| Compound | Space group | System | Functional | Remark | Result | experiment |
|---|---|---|---|---|---|---|
| SnBiSbTe$_{4}$ | - | two-dimensional (2D) nanosheet, biaxially strained in plane by +2% | PBE | - | calculated minimum direct energy gap 0.779 eV | - |
| InAlP2 | R-3m | - | PET-OMAD-S (machine-learned potential) | - | atomic volume 18.1 A^3/atom | - |
| Ba2ZrSnO6 | P4/mmm | +0.5% biaxial strain in the (001) plane | PBEsol | - | calculated E$_{g}$ 2.21 eV | unstrained BaZr0.5Sn0.5O3 (alloy, Pm-3m): band gap = 4.2 eV (UV-vis diffuse reflectance at room temperature) |
| Pd$_{5}$CoSn$_{2}$ | Pmm2, orthorhombic | at 2.5 GPa | PBE | - | atomic volume 15.8 A^3/atom | - |
| MoW$_{3}$ | Fm-3m, cubic | under biaxial strain of +2% in the (001) plane | TPSS | doubtful: the k-mesh, or the interpolation on it, may be too coarse | near-Fermi-level density of states (DOS, window half-width ≈ 0.2 eV) 0.511 states/eV per atom; average v$_{F}$ 5.523 10⁵ m/s | - |
| Ag$_{2}$VNbO$_{6}$ | R3, rhombohedral | - | PBE | - | calculated minimum direct energy gap 1.659 eV | - |
| Mg3PSb | P3m1 | at 4 GPa | GW (G0W0 from LDA) | - | calculated minimum direct energy gap 1.314 eV | - |
| Au4GaPb | R3 | at 12 GPa | PBEsol | - | lattice constant a 5.253 angstrom; c-axis lattice parameter 13.23 angstrom; ρ$_{calc}$ 16.77 g/cm^3; mean nearest-neighbour distance 2.741 angstrom; shortest Ga–neighbor distance in the first coordination shell 2.721 angstrom; d$_{max}$ from Ga to its first coordination shell 2.721 angstrom | - |
| K2TaNbO6 | Pm | +4.5% uniaxial strain along [001] | PET-OMat-S (machine-learned potential) | - | atomic volume 13.7 A^3/atom | - |
| Mg$_{3}$ZnO$_{4}$ | C2/c, monoclinic | - | HSE06 | - | calculated E$_{g}$ 4.84 eV | - |
| Ti$_{3}$Nb$_{2}$C$_{2}$N$_{3}$ | Imm2, orthorhombic | - | LAK | doubtful: it includes the strain energy of another functional's geometry | ΔH$_{f}$ -1.26 eV/atom | - |
| La$_{2}$NiLiSb$_{4}$ | P-4m2, tetragonal | under biaxial strain of -2% in the (100) plane | MACE-MPA-0 (machine-learned potential) | - | atomic volume 24.8 A^3/atom | - |